PET-MAD-S 1.6 (machine-learned potential) gives ZrNb2Pd3Zn6 [#44] a lowest zone-centre optic mode frequency (negative when imaginary) of 34.26 cm⁻¹. r2SCAN gives Mg2GeO4 [Imma] a lowest zone-centre optic mode frequency (negative when imaginary) of 155.1 cm⁻¹, a lattice thermal conductivity at 300 K, averaged over x, y and z of 20.16 W/m·K and a κ_l,avg (300 K, no isotope scattering) of 20.62 W/m·K. LDA predicts that InAl2PAs2 [#119] has a stiffness matrix element C13 of 58.37 GPa, a stiffness matrix element C33 of 105.1 GPa, a stiffness matrix element C44 of 48.68 GPa, an isotropic Poisson ratio (VRH) of 0.286, an empirical-model Hv of 5.682 GPa and a longitudinal wave velocity of the polycrystalline aggregate of 5.462 km/s. HSE06 predicts that PbNb2O6 [#12] (+3% isotropic strain within the (001) plane) has a V/N of 15.3 Å3/atom. Experimentally, unstrained PbNb2O6 (R3m) has a volume of 13.62 Å³/atom (diffraction).